Calculated properties

With r2SCAN meta-GGA, we obtain for Sn3S2Se4 (Cm, No. 8) a theoretical band gap of 1.0 eV.
Calculations on Ta2ZnAl (Amm2, No. 38) (+1% isotropic strain within the (001) plane) with PET-MAD-S 1.6 (machine-learned potential) yield a volume of 16 Å³/atom.
With r2SCAN meta-GGA, we obtain for SrCaLa2Au (P4/mmm, No. 123) a resistivity times mean free path, ρλ (along c) of 26.29 10⁻¹⁶ Ω m².
With WC, we obtain for Dy2CuAu (Fm-3m, No. 225) a net moment of 2.4 μB/atom.
With DFT (PBEsol), we obtain for ZrN (P-62m) (+2.4% biaxial strain in the (0001) plane) a theoretical band gap of 0.0 eV. In the lab, unstrained ZrN (NaCl type, Fm-3m) shows a band gap of 0 eV (a metal, no gap).
Calculations on In2S3 (Imm2) (+2% uniaxial strain along [100]) with PBEsol+D3(BJ) yield a theoretical smallest direct gap of 0.734 eV. Experiment gives unstrained In2S3 (β, I41/amd) a smallest direct gap of 2.03 eV (300 K, optical).
With MS2, we obtain for ZnInAsSe (R3m) a theoretical smallest direct gap of 0.427 eV.
With GLLB-SC, we obtain for SrMgAsBr (P4/nmm, No. 129) a hole mass (harmonic mean over directions) of 1.161 m_e.
With DFT (PBEsol), we obtain for Pt3CuAl2 (P3m1, No. 156) (under biaxial strain of +3.6% in the (0001) plane, other dimensions fixed) (remark: without LO-TO splitting) a top optical phonon of 350 cm-1.
With HSE06 hybrid DFT, we obtain for cubic perovskite RbZnF3 a theoretical band gap of 6.4 eV.
Calculations on ordered GeS0.2Se0.2Te0.6 (R3m, No. 160) with HSE06 hybrid DFT yield a theoretical band gap of 0.7 eV.
Calculations on CdPb3Ga4O10 (P1, No. 1) with SevenNet-0 (machine-learned potential) yield an energy of formation of -1.5 eV/atom.
Calculations on TiWMo2Si8 (P4/mmm) with r2SCAN meta-GGA yield a resistivity from phonons at 300 K (in the basal plane) of 15.61 μΩ cm, a resistivity from phonons at 300 K (along c) of 165.6 μΩ cm, an electron-phonon coupling constant λ of 0.305 and an electrons' mean free path at 300 K of 17.77 nm.
Calculations on Ba2SnGe (Amm2) with HSEsol yield a density of states within about 0.2 eV of the Fermi level of 0.269 states/eV per atom, a mean Fermi velocity of 3.067 10⁵ m/s, a shear modulus (Hill average) of 20.45 GPa, a Young's modulus (Hill average) of 51.08 GPa, a Poisson's ratio (Hill average) of 0.249 and a longitudinal speed of sound in a polycrystal of 3.337 km/s.
Calculations on Mo4AuC2As (P-6m2, No. 187) with DFT (PBEsol) (remark: without LO-TO splitting) yield a top optical phonon of 641 cm-1.
Calculations on Mn2Co3Al (Cmmm) (+1.5% biaxial strain in the (100) plane) with r2SCAN meta-GGA yield a lowest optical phonon at the zone centre (negative if imaginary) of 152.8 cm⁻¹.
Calculations on ordered Ga0.75Al0.25P (I-42m, No. 121) with r2SCAN meta-GGA yield a density of 3.675 g/cm³, a mean distance to the nearest neighbour of 2.363 Å, a lattice constant a of 5.459 Å, a lattice constant c of 10.92 Å and a mean distance from Ga to its 4 nearest neighbours of 2.363 Å.
Calculations on Al4LaY (F-43m, No. 216) with HSE06 hybrid DFT yield a theoretical band gap of 0.0 eV.
Calculations on PdAg4Sn (C2/m, No. 12) with HSEsol yield a theoretical band gap of 0.0 eV.
With DFT-LDA, we obtain for CsBeAs (C2/m, No. 12) (remark: doubtful) a hole mass (harmonic mean over directions) of 0.360 m_e.
Calculations on Hf2Au3Li (P4mm) with OFR2 yield a density of states within about 0.2 eV of the Fermi level of 0.531 states/eV per atom.
Calculations on Tl2PbBr2I2 (C2/m) with DFT (PBEsol) (remark: doubtful) yield a hole mass (harmonic mean over directions) of 0.634 m_e.
With DFT-LDA, we obtain for CaMg2CdO4 (Cmmm) (+3% biaxial strain in the (001) plane) a theoretical band gap of 1.9 eV.
Calculations on MnPt8 (I4/mmm, No. 139) (shear strain of +2.25% between the [100] and [001] directions) with r2SCAN+rVV10 yield a density of states within about 0.2 eV of the Fermi level of 0.935 states/eV per atom, a spin polarisation near the Fermi level of 15.86 %, a largest spin moment on one atom of 4.093 μB, an energy relative to the unstrained cell of 2.756 meV/atom and a shear stress of 2.636 GPa.
With r2SCAN meta-GGA, we obtain for Ca3S2Se (P-3m1, No. 164) (-2.4% isotropic strain within the (10-10) plane) a volume of 23 Å³/atom.
Calculations on LiO (P-62m, No. 189) with BEEF-vdW yield a theoretical smallest direct gap of 2.745 eV. In experiments on LiO (P63/mmc), the optical gap is 3.0 eV (powder, 295 K, UV/Vis diffuse reflectance).
Calculations on InGa3NP2As (Pmm2, No. 25) (+3% isotropic strain within the (001) plane) with HSE06 hybrid DFT yield a theoretical smallest direct gap of 0.747 eV.
Calculations on Sr2PbO4 (I4/mmm) with r2SCAN meta-GGA yield a mean electron mass of 0.41 m_e.
Calculations on Bi3SbO8 (P-1, No. 2) with HSE06 hybrid DFT yield a theoretical band gap of 2.9 eV.
With DFT (PBEsol), we obtain for Ag2Cu3Ge (R-3m, No. 166) a lowest optical phonon at the zone centre (negative if imaginary) of 65.09 cm⁻¹, a resistivity from phonons at 300 K (in the basal plane) of 13.87 μΩ cm, a resistivity from phonons at 300 K (along c) of 8.951 μΩ cm, an electron-phonon coupling constant λ of 0.403 and an electrons' mean free path at 300 K of 9.726 nm.
With HISS, we obtain for Hf2TaCN (R3m, No. 160) a theoretical band gap of 0.0 eV.
With WC, we obtain for Rb4I3BrF4 (Amm2) (+1.5% uniaxial strain along [001]) a volume of 28 Å³/atom.